Computed values

Task: estimate the HSE06@PBE result for stishovite (silicon dioxide).
Answer: calculated band-gap energy 7.69 eV
As measured, it has an optical gap of 8.75 eV (single crystal, 290 K, optical absorption threshold).

Task: estimate the DFT-PBE result for tantalum(V) oxide (Pmmn).
Answer: calculated band-gap energy 2.30 eV
Experimentally, Ta2O5 (phase not stated) has a band gap of 3.9 eV.